Calculated properties

Task: estimate the LDA result for the (110) surface plane of Hg2SSe [#26] (3.7 Å thin film).
Answer: electron affinity χ 4.50 eV

Q: What does rev-vdW-DF2 give for the (100) surface plane of t-HfO2 (7.1 Å thin film)?
A: The electron affinity χ is 2.36 eV.
In the lab, HfO2 (phase not stated) shows an electron affinity of 2.7 eV.

Q: What does r²SCAN give for sulfur on the tellurium site (site 3 of 3) in a sheet of Sb4Se3Te3 (1 out of 6) (remark: doubtful)?
A: The electron affinity χ is 4.64 eV.

Task: estimate the SCAN result for a sheet of Ge2SSe [Pmc21] (1 layer).
Answer: electron affinity χ 3.31 eV

Task: estimate the BLYP result for the (010) surface plane of CsGeBr2Cl [#8] (8.0 Å thin film).
Answer: electron affinity χ 2.67 eV

Q: What does GGA-PBEsol give for the (11-20) surface of Y2GaInN4 [R-3m] (6.7 Å film)?
A: The electron affinity χ is 2.99 eV.

Q: What does GGA-PBE give for a (10-10) film of GaAs (about 10 Å thick, with nitrogen in place of the outermost arsenic)?
A: The electron affinity χ is 4.69 eV.

Q: What does HSE06@PBE give for the (11-20) surface of wurtzite ZnSe [P63mc] (4.0 Å film)?
A: The electron affinity χ is 3.11 eV.
Experiment gives ZnSe (F-43m) an electron affinity of 4.09 eV (approximate value).

Task: estimate the HSE06@PBE result for a sheet of 2H-PbI2 (2 monolayers).
Answer: electron affinity χ 3.60 eV

Q: What does GGA-PBEsol give for the (101) surface plane of SrBaH4 [#123] (3.5 Å thin film)?
A: The electron affinity χ is 1.98 eV.

Task: estimate the r²SCAN result for the (110) surface of AlN [F-43m] (4.6 Å film).
Answer: electron affinity χ 3.17 eV
Experimentally, AlN (phase not stated) has an electron affinity of 1.9 eV (clean surface, approximate).

Task: estimate the rVV10 result for a sheet of SnGe3I8 [#166] (2 monolayers).
Answer: electron affinity χ 4.08 eV

Task: estimate the r2SCAN+rVV10 result for the (100) surface plane of HfTiO4 [#12] (5.1 Å thin film).
Answer: electron affinity χ 3.04 eV

Task: estimate the rev-vdW-DF2 result for a sheet of alpha-SnSe (1 layer thick).
Answer: electron affinity χ 3.50 eV
Experiment gives SnSe (orthorhombic (GeS-type, Pnma)) an electron affinity of 4.03 eV ((100) face, photoemission plus optical absorption).

Task: estimate the r²SCAN result for a sheet of GaS.
Answer: electron affinity χ 3.75 eV

Q: What does LAK give for the (11-20) surface plane of Cs2BrCl [#166] (5.0 Å thin film)?
A: The electron affinity χ is 1.04 eV.